When hexagonal CdSe is calculated with HISS, the volume is 28.5 Å³ per atom. As measured, it has a volume of 28.05 Å³/atom (diffraction).